First-principles data

When the strontium ruthenium oxide SrRuO₃ [I4/mcm] is calculated with DFT-LDA, the DOS near E_F (about ±0.2 eV) is 0.706 states/eV per atom, the spin polarization near the Fermi level is -13.32 % and the maximum local spin moment is 0.833 μ_B. Measurements on SrRuO3 (Pnma) find an ordered moment of 1.4 μB (for Ru, neutron powder diffraction).

When ordered Si₀.₅Ge₂.₅N₄ [Pm] is calculated with PBEsol+D3(BJ) (remark: doubtful), the hole conductivity effective mass (directional harmonic mean) is 1.513 m₀.

We ran DFT (PBE) on the cadmium zinc telluride Cd₂ZnTe₃ [P3m1] and found that its theoretical E_g is 0.58 eV.

When Na6GeS [P-6m2] is calculated with DFT (PBEsol), the E_form is -0.34 eV per atom.

We ran PET-OMAD-S (machine-learned potential) on fluorite-type Al₂Cu ((001) in-plane biaxial strain of -3%, no out-of-plane cell relaxation) and found that its E(ε) − E(0) is 21.07 meV atom⁻¹ and its average in-plane stress (σ_xx + σ_yy)/2 (tensile > 0) is -7.666 GPa.

We ran DFT-LDA on ordered Ge₀.₃₇₅Si₀.₆₂₅ [Amm2] ((001) biaxial strain, ε = +4.5%) (remark: without LO-TO splitting) and found that its ω_max(Γ) is 454 1/cm.

We ran optB88-vdW on rhombohedral Sb [R-3m] (remark: doubtful) and found that its DOS near E_F (about ±0.4 eV) is 0.158 states/eV per atom.

We ran PET-OMat-S (machine-learned potential) on Pt2PdNiGe4 [Pm] (at 3 GPa) and found that its atomic volume is 15.7 Å³ per atom.

When the lead sulfide PbS [P6₃/mmc] (hexagonal wurtzite as starting point) is calculated with rev-vdW-DF2, the total energy with respect to the NaCl-type structure is 145.9 meV atom⁻¹.

When the magnesium cadmium zinc telluride MgCd₄ZnTe₆ [Cm] ((001) biaxial strain, ε = +1%) is calculated with DFT (r2SCAN), the unit cell dimension a is 15.31 Å, the lattice constant b is 4.622 Å, the c is 12.80 Å, the theoretical density is 5.292 g cm⁻³, the mean nearest-neighbor separation is 2.776 Å and the smallest first-neighbour distance of zinc is 2.666 Å.

We ran RPBE on a sheet of HgGeTe₂ (strained +1.2% along both in-plane axes) (remark: doubtful) and found that its E_vac − E_VBM is 5.29 eV.

When Au4Ag [C2/m] is calculated with EAM (force field) (remark: without LO-TO splitting), the ω_max(Γ) is 145 1/cm.

We ran DFT (r2SCAN) on LuRe₆Sn₆ intermetallic [P6/mmm] and found that its theoretical E_g is 0.00 eV.

When SrMn4Cu5Zn2 [P4/mbm] is calculated with DFT (PBE), the total magnetic moment per atom is 1.19 μ_B/atom.

We ran DFT (PBEsol) on rutile GeO2 [P42/mnm] (on the lattice of VO2) and found that its theoretical E_g is 1.66 eV. Experimentally, unstrained GeO2 (rutile, P42/mnm) has a band gap of 4.68 eV (10 K, optical absorption).

When xenotime-type LuPO₄ is calculated with PBE0@PBE, the theoretical direct band gap is 8.787 eV. In experiments on it, the band gap is 8.3 eV.